First-principles data

compound  space group  system  measured  functional  remark  result
Ti2CaSrO6  I4mm  -  -  MACE-MPA-0 (machine-learned potential)  -  cell volume per atom 12.3 A^3/atom
Zn3MgO4  Amm2  -  -  DFT (r2SCAN)  -  cell volume per atom 11.8 A^3/atom
Ag2SrSi2  I4/mmm  under biaxial strain of -1% in the (001) plane  -  PET-OMAD-S (machine-learned potential)  -  total energy per atom referenced to zero strain 1.311 meV/atom; avg. in-plane stress (+ = tension) -1.092 GPa
CoSi2  P6/mmm  -  -  GFN1-xTB (tight binding)  -  ΔE vs. fluorite phase 489.3 meV/atom
zircon-type ScPO4  I41/amd  -  -  SevenNet-l3i5 (machine-learned potential)  -  formation energy per atom -2.90 eV per atom
L12 Cu3Pd  Pm-3m  under biaxial strain of +2% in the (001) plane  -  DFT-PBEsol  -  density of states within about 0.2 eV of the Fermi energy 0.367 states/eV per atom; total energy per atom referenced to zero strain 4.207 meV/atom; avg. in-plane stress (+ = tension) 2.546 GPa
Ruddlesden–Popper V3Sr4O10  -  under biaxial strain of +0.5% in the (001) plane  -  DFT-PBE  -  net spin moment 0.04 μB per atom
W4S7Te  P3m1  -1.5% uniaxial strain along [11-20]  -  GFN1-xTB (tight binding)  -  harmonic mean of the directional hole effective masses 0.719 m₀; total energy per atom referenced to zero strain 2.716 meV/atom; uniaxial tensile stress (negative in compression) -3.430 GPa
NbTi4N5  C2/m  uniaxially strained by -1% along [100]  -  DFT-PBE  -  cell volume per atom 9.8 A^3/atom
HfGeO4  P-421m  -1.2% biaxial strain in the (001) plane  -  PW91  -  harmonic mean of the directional hole effective masses 1.915 m₀
Sn4Ni3  C2/m  under biaxial strain of +1.6% in the (010) plane  -  AM05  -  density of states within about 0.2 eV of the Fermi energy 0.397 states/eV per atom
NiSi  Pmmn  uniaxially strained by -1.2% along [010]  unstrained NiSi (Pnma): volume = 12.09 Å³/atom (diffraction)  DFT-PBEsol  -  cell volume per atom 11.3 A^3/atom
Ir3Ti3GeSi2  P-6  -  -  MACE-MPA-0 (machine-learned potential)  -  lowest zone-centre optic mode frequency (negative when imaginary) 68.08 cm-1
geikielite (MgTiO3)  R-3  -  -  DFT-PBE  doubtful  harmonic mean of the directional hole effective masses 2.499 m₀
GaS  -  two-dimensional structure  -  PBE+D4  -  electron affinity χ 3.69 eV
PdCo  P-6m2  uniaxially strained by -0.75% along [0001]  -  MACE-MPA-0 (machine-learned potential)  -  lowest zone-centre optic mode frequency (negative when imaginary) 128.6 cm-1
TaLaO4  I-4m2  -  -  HSE06@PBE  -  calculated electronic band gap 4.18 eV
Ga3P2N  Cmc21  -  -  vdW-DF-cx  -  cell volume per atom 17.3 A^3/atom
TaFe3  Fm-3m  -  -  DFT (r2SCAN)  -  density of states within about 0.2 eV of the Fermi energy 0.625 states/eV per atom; mean magnitude of the group velocity on the Fermi surface 4.273 10⁵ m/s; spin polarization near the Fermi level 20.64 %; largest local magnetic moment (spin contribution) 2.793 Bohr magnetons
α-Ga4GeO8  C2/m  -  -  DFT-PBEsol  -  shortest Ga–X distance (X in the first shell) 1.825 angstrom; distance from Ga to its farthest first-shell neighbor 2.080 angstrom
SnSSe  C2  -  -  HSEsol  -  calculated direct gap Eg,dir 1.234 eV
Ni6FeMn  P4/mmm  -  -  MACE-MPA-0 (machine-learned potential)  without LO-TO splitting  maximum zone-center phonon frequency (no LO-TO splitting) 275 cm-1
Fe4SiO8  P-1  -  -  PBE+U  -  cell volume per atom 11.3 A^3/atom
NbW3  P2/m  -  -  DFT-PBEsol  -  density of states within about 0.2 eV of the Fermi energy 0.377 states/eV per atom; mean magnitude of the group velocity on the Fermi surface 7.771 10⁵ m/s
Al3GaP4  Cm  +2.4% uniaxial strain along [010]  -  PET-MAD-S 1.6 (machine-learned potential)  -  total energy per atom referenced to zero strain 4.527 meV/atom; uniaxial tensile stress (negative in compression) 2.958 GPa
defect chalcopyrite Ga2CdTe4  -  uniaxially strained by -0.75% along [001]  -  DFT-PBE  -  average Poisson strain 0.311 %
Ti3ZrSi3Ge  Pm  under biaxial strain of +1.2% in the (001) plane  -  DFT (r2SCAN)  -  cell volume per atom 16.0 A^3/atom
γ-CuI  F-43m  (111) plane strained biaxially by +2%, remaining dimensions unchanged  -  PET-MAD-S 1.6 (machine-learned potential)  -  total energy per atom referenced to zero strain 6.897 meV/atom; avg. in-plane stress (+ = tension) 1.933 GPa
PbSnTe2  Pmn21  -  -  DFT-PBE  -  calculated direct gap Eg,dir 0.318 eV
TaS2  -  two-dimensional structure  -  DFT-PBE  -  electron work function 5.03 eV
Nb3MoRu4  Pmmm  -  -  LAK  -  density of states within about 0.2 eV of the Fermi energy 0.991 states/eV per atom
HfSeTe  P3m1  -  -  PBE+D3(BJ)  -  cell volume per atom 26.5 A^3/atom